formula	symmetry	method	remark	result	expt.
antiperovskite Ni3CdN	-	r2SCAN	-	G-modulus 74 GPa; Young's modulus 198 GPa	-
SrCa3Sn4O12	Pm	r2SCAN	-	density ρ 5.76 g/cm^3; energy relative to competing phases 8 meV atom⁻¹; cohesive energy of the solid 5.25 eV per atom	-
Pb2TeO5	C2/c, no. 15	HSE06+D3	-	calculated bandgap energy 3.44 eV	-
Nb48Si15Sb(10-1)	P1, no. 1	r2SCAN	-	specific surface energy 2.40 J/m^2	-
orthorhombic SrSnO3(121)	Pnma, no. 62	r2SCAN+rVV10	-	specific surface energy 1.61 J/m^2	-
LiRhAl2(111)	Fm-3m, no. 225	r2SCAN+rVV10	-	specific surface energy 1.55 J/m^2	-
ScCoSn	Pnma	r2SCAN	-	lowest formation energy of an AB + BA antisite defect pair 2.25 eV	-
BiSbTeSe2	R3m, no. 160	r2SCAN+rVV10	-	K0 34 GPa	BiSbTeSe2 (alloy, R-3m): bulk modulus 46.5 GPa (high-pressure X-ray diffraction)
Cu2HgSiTe2Se2	P1	r2SCAN	-	electronic part of the relative permittivity at the r²SCAN level 11.85	-
CdZn3Se4	P-43m	r2SCAN+rVV10	no self-trapped carrier was found	hole self-trapping energy 0.00 eV	-
Rb4CdCl6	R-3c	HSE06	-	calculated direct band gap 5.53 eV	-
HgCdSeS	Cc, no. 9	the study of doping limits (r2SCAN+rVV10, against HSE06's band edges)	-	p-type pinning level E_pin − E_VBM 0.07 eV; E_CBM − E_pin for n-type doping -0.68 eV; minimum of the electron and hole doping limits -0.68 eV	-
GeO	P212121, no. 19	r2SCAN	-	E_f -1.17 eV per atom	GeO (phase not stated): formation enthalpy -261.9 kJ/mol (298 K)
Bi2SbSe3	P-3m1, no. 164	r2SCAN+rVV10	-	cell volume per atom 29.6 Å³/atom	-
CaIn2O4	Fd-3m	r2SCAN	-	density ρ 5.55 g/cm^3; energy relative to competing phases 16 meV atom⁻¹; cohesive energy of the solid 4.85 eV per atom	-
ScTi2VC3N	Amm2, no. 38	r2SCAN	-	cell volume per atom 10.1 Å³/atom	-
Fe4CoGa	P4/mmm, no. 123	r2SCAN	-	cell volume per atom 11.9 Å³/atom	-
Nb10Ge7(20-21)	P-31m, no. 162	r2SCAN	-	workfunction 4.15 eV	-
LiTaTeO6(001)	P-421m, no. 113	r2SCAN+rVV10	-	specific surface energy 0.56 J/m^2	-
YGe3	Pmma, no. 51	r2SCAN	-	net magnetic moment μ 0.00 Bohr magnetons per atom	-
K2PbCr2O8	R-3m, no. 166	HSE06	-	calculated direct band gap 3.66 eV	-
K5CuAs2(0001)	P63/mmc, no. 194	r2SCAN+rVV10	-	specific surface energy 0.27 J/m^2	-
A15 W3Si	Pm-3n	r2SCAN	-	E_f -0.05 eV per atom	-
Ag7Cd6	R-3m	r2SCAN+rVV10	-	G-modulus 14 GPa; Young's modulus 39 GPa	-